## Rb (rubidium) (space group Im-3m)
PBEsol results
cell volume per atom: 86.0 Å^3/atom
experimental value: volume = 88.14 Å³/atom (77 K, diffraction)

## Sn3S4Te2 (space group P3m1)
r²SCAN results
remark: doubtful: it includes the strain energy of another functional's geometry
formation energy per atom: -0.31 eV atom⁻¹